Simulation summary

In the lab, CaTiO3 (Pnma) shows a band gap of 3.4 eV.
Task: estimate the HSEsol result for calcium titanate (R-3, no. 148).
Answer: computed band-gap energy 5.39 eV

Measurements on Si0.75Ge0.25 (diamond-type random alloy, Fd-3m) find a highest zone-centre phonon of 502 cm⁻¹ (film, 300 K, Raman scattering).
Q: What does GGA-PBEsol give for GeSi$_3$ (P3m1, no. 156) (remark: without LO-TO splitting)?
A: The highest optical phonon frequency at Γ is 492 cm⁻¹.

Task: estimate the GGA-PBE result for TlGaSeTe (Fmmm, no. 69).
Answer: cell length a 6.740 Å, lattice constant b 11.83 Å, lattice constant c 12.08 Å, mass density 6.626 g/cm³, mean nearest-neighbor separation 2.751 Å and shortest Tl nearest-neighbour distance 3.370 Å

Q: What does SevenNet-l3i5 (machine-learned potential) give for Mg$_4$AsI$_5$ (P-62m, no. 189)?
A: The volume per atom is 35.9 Å³/atom.

Task: estimate the GGA-PBE result for LuYSe2F2 (R-3m, no. 166) (+1.6% biaxial strain in the (0001) plane, other dimensions held).
Answer: total (electronic + ionic) dielectric constant 19.5

Task: estimate the GFN1-xTB (tight binding) result for ZnGa$_6$SiN$_8$ (P-42m, no. 111) (+3.6% shear strain between [110] and [001]).
Answer: ΔE vs. the undeformed cell 3.060 meV atom⁻¹ and τ$_{shear}$ 2.134 GPa

Q: What does PET-OMAD-S (machine-learned potential) give for Ag$_2$Cu$_2$Al (R3m, no. 160) (-1.6% biaxial strain in the (0001) plane)?
A: The volume per atom is 14.2 Å³/atom.

Q: What does GGA-PBE give for K$_2$SbNbS$_6$ (P4/m, no. 83) (at 6 GPa)?
A: The volume per atom is 22.1 Å³/atom.

Q: What does GGA-PBE give for rutile titanium dioxide (P4$_2$/mnm, no. 136) (at 3 GPa)?
A: The volumetric change is -1.419 %.

Q: What does GGA-PBEsol give for Mo$_2$SbS$_2$ (P2$_1$/m, no. 11)?
A: The density of states N(E) averaged over approximately E$_F$ ± 0.2 eV is 0.323 states/eV per atom.

Task: estimate the GGA-PBE result for AuCr$_2$RuO$_4$ (C2/m, no. 12) (remark: not the ground state).
Answer: mass density 8.261 g/cm³, mean nearest-neighbor separation 2.005 Å, cell length a 12.41 Å, lattice constant b 2.953 Å, lattice constant c 5.160 Å and angle between the a and c axes of the conventional cell 97.93 deg

Q: What does vdW-DF-cx give for Ga$_2$AlSbAs$_2$ (Cm, no. 8)?
A: The conduction-band effective mass is 0.04 m0.

Experiment gives Zn3P2 (tetragonal, P42/nmc) at ambient pressure a density of 4.55 g/cm³ (286 K).
Q: What does r²SCAN give for Zn3P2 (Pn-3m) (at 1.5 GPa)?
A: The cell length a is 5.614 Å, the mass density is 4.844 g/cm³, the mean nearest-neighbor separation is 2.431 Å and the ⟨d⟩ from the P site to its 6 NNs is 2.431 Å.

Q: What does GGA-PBEsol give for HZO (P-4m2, no. 115) (+2% biaxial strain in the (001) plane)?
A: The out-of-plane strain normal to (001) is -0.756 %.

Task: estimate the GGA-PBEsol result for Fe$_2$Co$_3$Ni$_3$ (P4mm, no. 99) (+0.5% uniaxial strain along [001]).
Answer: magnetic moment per atom 1.49 μ_B/atom

Task: estimate the PBE+U result for Eu2Hg6Zn3 (R-3c).
Answer: magnetic moment per atom 1.32 μ_B/atom

Q: What does RPBE give for Yb2RbTlS2Se2 (R3m) (remark: doubtful)?
A: The density of states N(E) averaged over approximately E$_F$ ± 0.2 eV is 0.787 states/eV per atom.

Task: estimate the PET-MAD-S 1.6 (machine-learned potential) result for InGaN$_2$ (P3m1, no. 156) (at 6 GPa) (remark: without LO-TO splitting).
Answer: highest optical phonon frequency at Γ 691 cm⁻¹

Q: What does GGA-PBE give for ScInO$_3$ (R32, no. 155) (+1% biaxial strain in the (0001) plane)?
A: The ΔE vs. the undeformed cell is 2.241 meV atom⁻¹ and the mean in-plane stress σ$_∥$ (positive = tensile) is 3.038 GPa.

Q: What does r²SCAN give for Si$_3$Ge$_2$Sn (Imm2, no. 44)?
A: The computed band-gap energy is 0.29 eV.

Task: estimate the PET-OMAD-S (machine-learned potential) result for Zn$_2$SbI (P-6m2, no. 187) (remark: without LO-TO splitting).
Answer: highest optical phonon frequency at Γ 153 cm⁻¹

When Y2O3 (Ia-3) is measured, the volume is 15.07 Å³/atom (298 K, diffraction).
Q: What does vdW-DF-cx give for monoclinic Y2O3 (C2/m)?
A: The volume per atom is 13.6 Å³/atom.

Task: estimate the LDA result for TiMoCSi (R3m, no. 160).
Answer: density of states N(E) averaged over approximately E$_F$ ± 0.2 eV 0.776 states/eV per atom and ⟨v$_F$⟩ 3.385 10⁵ m/s

Q: What does PBE+D3(BJ) give for RuCoBr$_6$ (P-31m, no. 162)?
A: The enthalpy of formation is -0.52 eV/atom.

Q: What does PET-OMat-S (machine-learned potential) give for La$_2$FeAlO$_6$ (P4/mmm, no. 123)?
A: The volume per atom is 11.3 Å³/atom.

Q: What does PBE+D3(BJ) give for TaMoAs$_2$Cl$_2$ (P-6m2, no. 187)?
A: The density of states N(E) averaged over approximately E$_F$ ± 0.2 eV is 0.624 states/eV per atom.

Q: What does r²SCAN give for HfZr$_3$N$_4$ (Pm-3m, no. 221)?
A: The B$_0$ is 271 GPa.

In the lab, PbSnO3 (Fd-3m) shows a volume of 15.39 Å³/atom (diffraction).
Task: estimate the r²SCAN result for cubic perovskite lead metastannate (Pm-3m, no. 221).
Answer: volume per atom 13.5 Å³/atom

Q: What does r²SCAN give for HfTiSi$_2$ (Cmmm, no. 65)?
A: The volume per atom is 15.9 Å³/atom.

Q: What does GGA-PBE give for a two-dimensional crystal of tin diselenide (+1.2% uniaxial strain in its plane, at right angles to a shortest lattice vector)?
A: The ΔE vs. the undeformed cell is 1.047 meV atom⁻¹ and the 2D uniaxial stress σ (positive in tension) is 0.651 N/m.

As measured, ZrSi (Cmcm) at ambient pressure has a volume of 17.49 Å³/atom (diffraction).
Task: estimate the GGA-PBEsol result for zirconium monosilicide (F-43m, no. 216) (at 12 GPa).
Answer: volume per atom 23.4 Å³/atom

Q: What does GGA-PBEsol give for Ga$_2$NAs (R3m, no. 160)?
A: The volume per atom is 16.6 Å³/atom.